formula & space group & case & experimental value & functional & remark & result \\
\hline
monoclinic Hf3TaS4Se4 & Cm & Se(S)^0 center (site 2 of 4), 24 atoms per supercell, pure elements as reference & - & optB88-vdW & doubtful: it includes the strain energy of another functional's geometry & E_f 0.8 eV \\
triclinic ZnHgGe2P3As & P1 & - & - & SevenNet-l3i5+D3(BJ) (machine-learned potential) & - & vt (polycrystal) 2.098 km s⁻¹; Debye temperature from elastic constants 251.4 K \\
rhombohedral MgCdIn4O8 & R3m & Mg(i)^0 center, 28 atoms per supercell, pure elements as reference & - & PET-OMat-S (machine-learned potential) & - & E_f -0.2 eV \\
monoclinic Zr2CoS4 (010) surface & Cm & film thickness 3.6 Å & - & DFT-r2SCAN & - & magnetic moment per atom 0.1 μB per atom \\
orthorhombic In8N3As5 & Pmm2 & Se(As) center (site 1 of 3), substituted fraction x = 1/10 & - & DFT-HSE06 & - & calculated ε(lowest unoccupied) − ε(highest occupied) 0.000 eV \\
hexagonal HfPdNiAl & P-6m2 & - & - & DFT-r2SCAN & - & lattice parameter a 4.156 angstrom; lattice parameter c 8.320 angstrom; theoretical density 9.890 g/cc; avg. NN distance rNN 2.561 angstrom; minimum atomic pair distance r_min 2.470 angstrom \\
tetragonal SrTiO3 & I4/mcm & - & band gap 3.26 eV (perovskite, single crystal, 3 K, optical absorption) & DD-r2SCANH & - & calculated widest band gap in the vicinity of the Fermi level 3.876 eV; calculated ε(lowest unoccupied) − ε(highest occupied) 3.876 eV \\
rhombohedral Ru5Ni2 & R-3m & - & - & HSE03 & - & calculated electronic band gap 0.0 eV \\